First-principles data

Calculations on SrGaSiH [P3m1] with DFT (PBE) yield an enthalpy of formation of -0.4 eV per atom.
With DFT (PBE), we obtain for matlockite (PbFCl) [P4/nmm] (remark: doubtful) a directional harmonic mean hole mass ⟨1/mh*⟩⁻¹ of 1.514 m_0.
In experiments on unstrained LiF (Fm-3m), the volume is 8.17 Å³/atom (diffraction). With SCAN, we obtain for LiF [Fm-3m] (+1% biaxial strain in the (111) plane) a V/N of 8 A^3/atom.
Calculations on rutile SnO₂ (relaxed from the Pnnm structure) with TPSS yield an E − E_rutile of 0.000 meV atom⁻¹.
Calculations on hcp Ag with DFT (PBEsol) (remark: without LO-TO splitting) yield an ω_max(Γ) of 174 cm^-1.
In experiments on ZrO2 (tetragonal, P42/nmc) at ambient pressure, the band gap is 5.8 eV. Calculations on ZrO2 [P42/nmc] (at 2.5 GPa) with HSEsol yield a computed VBM–CBM gap of 5.7 eV.
With PW91, we obtain for Lu₂ZrB₆ (lutetium zirconium boride) [R-3m] (remark: doubtful: it includes the strain energy of another functional's geometry) an E_mix (ref. LuB₂ and ZrB₂, both P6/mmm) of 1.456 meV atom⁻¹.
Calculations on W₇Ta intermetallic [P-4m2] with PET-MAD-S 1.6 (machine-learned potential) yield a Hill shear modulus of 120.3 GPa, a polycrystalline Young's modulus (Hill) of 307.7 GPa, a second-order elastic constant C11 of 446.9 GPa, a second-order elastic constant C12 of 130.2 GPa, a second-order elastic constant C13 of 121.8 GPa and a second-order elastic constant C33 of 447.7 GPa.
Measurements on Cu2O (cuprite, Pn-3m) at ambient pressure find a static permittivity of 7.6 (at 1 MHz). Calculations on cuprite (Cu₂O) (under 5 GPa) with DFT (PBEsol) (remark: doubtful) yield a static dielectric constant κ of 11.
As measured, unstrained ZnS (F-43m) has a volume of 19.09 Å³/atom (diffraction). Calculations on zincblende ZnS [F-43m] (-1.2% biaxial strain parallel to (001)) with DFT (PBE) yield a V/N of 20 A^3/atom.
With DFT (PBEsol), we obtain for HfSnS₄ (hafnium tin sulfide) [I-4] a directional harmonic mean hole mass ⟨1/mh*⟩⁻¹ of 0.988 m_0, a Hill shear modulus of 6.80 GPa, a polycrystalline Young's modulus (Hill) of 16.97 GPa, a second-order elastic constant C11 of 17.34 GPa and a second-order elastic constant C12 of 2.62 GPa.
Calculations on CaMg2Sb2 [P-3m1] (-1.5% biaxial strain in the (0001) plane) with GW (G₀W₀@PBEsol) yield a computed VBM–CBM gap of 1.6 eV.